We ran PET-OMat-S (machine-learned potential) on a (010)-oriented surface of niobium titanium carbide Nb5TiC6 in C2/m (slab thickness = 4.7 Å) and found that its surface energy is 3.07 J/m^2.

We ran GGA-PBEsol on the (001) surface of MgY2Te4 in C2/m (13.1 Å film) and found that its surface energy is 1.04 J/m^2.

As measured, Ba5Nb4O15 (P-3m1) has a volume of 14.28 Å³/atom (298 K, diffraction). We ran r²SCAN on hexagonal perovskite Ba5Nb4O15 and found that its average volume per atom is 14.4 Å³ per atom.

We ran r²SCAN on ZnCd5Se3TeS2 in Pm (remark: doubtful: it includes the strain energy of another functional's geometry) and found that its mixing energy relative to ZnCd5Se3Te3 and ZnCd5Se3S3 in the Pm structure is 11.62 meV atom⁻¹.